Simulation summary

crystal  space group  system  theory  remark  result  measured
Zn2GeO4  I41/amd  Sn substituting for Ge, 1 in 4  DD-PBE0  doubtful  calculated largest spacing between adjacent energy levels near the Fermi level 3.398 eV  undoped Zn2GeO4 (R-3): band gap 4.4 eV (powder, diffuse reflectance)
thortveitite-type In2Ge2O7  C2/m, #12  yttrium dopant on an indium site, 1 out of 6  ωB97X  -  calculated largest spacing between adjacent energy levels near the Fermi level 9.004 eV; calculated energy of the lowest unoccupied state relative to the highest occupied state 9.004 eV  undoped In2Ge2O7 (C2/m): band gap 4.43 eV